Computed values

Mg₆SeTe₅ (#146), +3% biaxial strain in the (10-10) plane by PBE0 => theoretical minimum direct band gap 3.451 eV, E_strain 11.02 meV atom⁻¹, average of the two in-plane principal stresses (tension taken as positive) 1.840 GPa
C4O6 (P21/c) by HISS => theoretical minimum direct band gap 5.893 eV
silicon carbide (#44) by HSE06 => theoretical minimum direct band gap 2.523 eV [measured: SiC (cubic, F-43m): smallest direct gap 6.0 eV (300 K)]
Sr2AlNbO6 (I4/m), -1.2% uniaxial strain along [110] by BEEF-vdW (remark: doubtful) => theoretical minimum direct band gap 2.993 eV
NaNbS₃ (#148) by AM05 => theoretical minimum direct band gap 1.516 eV
CuBi₃O₆ (#10) by HSE06 => theoretical minimum direct band gap 1.590 eV
InAl₂SbAs₂ (#8) by HSE06 => theoretical minimum direct band gap 1.519 eV
cadmium metaborate (#66) by B3LYP => theoretical minimum direct band gap 4.849 eV, arithmetic mean of the Voigt and Reuss shear moduli 46.46 GPa, Young's modulus (Voigt–Reuss–Hill average) 123.8 GPa, ν (Hill average) 0.332, polycrystalline longitudinal elastic wave velocity vl 6.178 km/s, isotropic aggregate VS 3.099 km/s
ordered K₁.₅Rb₀.₅GeAs₂ (#8) by AM05 => theoretical minimum direct band gap 1.071 eV
ordered BeSe₀.₅Te₀.₅ (#115) by LDA => theoretical minimum direct band gap 1.676 eV
Hg2Mg4S3Se3 (P3m1) by r2SCAN+D4 => theoretical minimum direct band gap 1.221 eV
ordered Mg₀.₂₅Cd₀.₅Zn₀.₂₅S (#6) by RS-DDH => theoretical minimum direct band gap 3.188 eV
Ge2N2O (Imm2), +1.6% biaxial strain in the (001) plane by SCAN0 => theoretical minimum direct band gap 5.201 eV
BaSe₂S (#113) by rSCAN => theoretical minimum direct band gap 1.358 eV
ordered In₀.₇₅Ga₀.₂₅As (#156) by HSE06 => theoretical minimum direct band gap 0.347 eV [measured: In0.75Ga0.25As (alloy, F-43m): band gap 0.57 eV (13 K, photoluminescence)]
ScInN2 (P4/nmm) by SCAN => theoretical minimum direct band gap 1.017 eV
RbKScF5 (Pmmm), on the lattice of RbKAlF5 by HSE06 => theoretical minimum direct band gap 9.152 eV
Mg2SiO4 (Cmc21), at 20 GPa by BLYP => theoretical minimum direct band gap 5.307 eV [measured: Mg2SiO4 (forsterite, Pnma) at ambient pressure: band gap 8.7 eV (300 K, normal-incidence specular reflectance)]
ordered PbS₀.₅Se₀.₂₅Te₀.₂₅ (#119), at 0.5 GPa by HISS => theoretical minimum direct band gap 0.554 eV
BBr3 (P63/m) by GLLB-SC => theoretical minimum direct band gap 6.654 eV
MgCu₂SiS₄ (#121), +1.5% biaxial strain in the (001) plane by mBEEF => theoretical minimum direct band gap 2.268 eV [measured: unstrained MgCu2SiS4 (Pmn21): band gap 3.2 eV (powder, UV/Vis/NIR diffuse reflectance)]
hafnium oxide (#137), -2.4% biaxial strain in the (100) plane by PBEsol => theoretical minimum direct band gap 4.505 eV [measured: unstrained HfO2 (phase not stated): smallest direct gap 5.9 eV]
CaSn2Br6 (R-3m) by HSE06 => theoretical minimum direct band gap 2.942 eV
ordered Mg₀.₂₅Hg₀.₇₅S₀.₅Te₀.₅ (#6), +1.6% biaxial strain in the (001) plane, other dimensions held by HSE06 => theoretical minimum direct band gap 0.421 eV